{"formula": "ZnRuMnV", "sg": "F4̄3m, #216", "xc": "BEEF-vdW", "remark": "doubtful: it includes the strain energy of another functional's geometry", "E_f [eV/atom]": -0.1}
{"formula": "Rh₅Y₄Sr", "sg": "P4/mmm, #123", "xc": "BLYP", "remark": "doubtful: it includes the strain energy of another functional's geometry", "E_f [eV/atom]": -0.9}
{"formula": "ZnCs₄As₂", "sg": "R3̄m, #166", "xc": "vdW-DF3-opt1", "remark": "doubtful: it includes the strain energy of another functional's geometry", "E_f [eV/atom]": -0.5}
{"formula": "RuV₃", "sg": "Fm3̄m, #225", "xc": "PET-OMAD-S (machine-learned potential)", "E_f [eV/atom]": -0.3}
{"formula": "Mn₃Cr₂V", "sg": "P4/mmm, #123", "xc": "r²SCAN+rVV10", "remark": "doubtful: a missing or small moment may come from starting with too little spin, or none", "E_f [eV/atom]": 0.2}
{"formula": "Cr8B3C", "sg": "P422", "xc": "r²SCAN-L", "E_f [eV/atom]": -0.2}
{"formula": "Mo₅WTa₆", "sg": "Immm, #71", "xc": "HSE06 hybrid DFT", "remark": "doubtful: it includes the strain energy of another functional's geometry", "E_f [eV/atom]": -0.2}
{"formula": "Ni3AlTe4", "sg": "I-42m", "xc": "BEEF-vdW", "E_f [eV/atom]": -0.1}
{"formula": "Bi₂ZnF₈", "sg": "C2/m, #12", "xc": "PET-MAD-S 1.6 (machine-learned potential)", "E_f [eV/atom]": -2.6}
{"formula": "GaAl₅P₅As", "sg": "P1, #1", "xc": "DFT (PBEsol)", "E_f [eV/atom]": -0.5}
{"formula": "ordered Sr₀.₂₅Ca₀.₇₅Mg", "sg": "P4/mmm, #123", "xc": "r2SCAN meta-GGA", "E_f [eV/atom]": -0.1}
{"formula": "BeHg₃CdSTe₄", "sg": "Pm, #6", "xc": "r²SCAN+SOC", "remark": "doubtful: it includes the strain energy of another functional's geometry", "E_f [eV/atom]": -0.3}
{"formula": "Y₂LaMg₅", "sg": "I4/mmm, #139", "xc": "PET-OMAD-S (machine-learned potential)", "E_f [eV/atom]": -0.1}
{"formula": "GaAlSr₃As₄", "sg": "Cm, #8", "xc": "r2SCAN meta-GGA", "E_f [eV/atom]": -1.1}
{"formula": "GdScO3", "sg": "P21/m", "xc": "MACE-MPA-0 (machine-learned potential)", "E_f [eV/atom]": -3.6}
{"formula": "ScLu₃Ge₄", "sg": "Cm, #8", "xc": "SOGGA", "E_f [eV/atom]": -0.9}
{"formula": "TaHfSe", "sg": "P4/nmm, #129", "case": "free-standing 2D crystal, thickness 1 layer", "xc": "rev-vdW-DF2", "remark": "doubtful: it includes the strain energy of another functional's geometry", "E_f [eV/atom]": -0.7}
{"formula": "CuBaGe₃", "sg": "I4mm, #107", "xc": "HSE06 hybrid DFT", "remark": "doubtful: it includes the strain energy of another functional's geometry", "E_f [eV/atom]": -0.4}
{"formula": "VCsAs₂S₇", "sg": "C2, #5", "xc": "HSE06 hybrid DFT", "E_f [eV/atom]": -0.6}
{"formula": "ordered AuAl₀.₅Ga₀.₅GeSe₄", "sg": "C2, #5", "xc": "r2SCAN meta-GGA", "E_f [eV/atom]": -0.4}
{"formula": "AlCo₂Ti", "sg": "Imm2, #44", "xc": "HSE06 hybrid DFT", "remark": "doubtful: it includes the strain energy of another functional's geometry", "E_f [eV/atom]": -0.1, "lab value": "AlCo2Ti (Fm-3m): formation enthalpy -220 kJ/mol, or -0.57 eV/atom (powder, 298 K, high-temperature direct synthesis calorimetry)"}
{"formula": "Mg2Y3In", "sg": "P4/mmm", "xc": "r²SCAN+D3(BJ)-ATM", "E_f [eV/atom]": -0.3}
{"formula": "Al₃Fe₆Zr₂Hf", "sg": "Immm, #71", "xc": "r2SCAN meta-GGA", "remark": "doubtful", "E_f [eV/atom]": -0.1}
{"formula": "GaGe₂Bi", "sg": "I4̄2d, #122", "xc": "PET-OMat-S (machine-learned potential)", "E_f [eV/atom]": 0.1}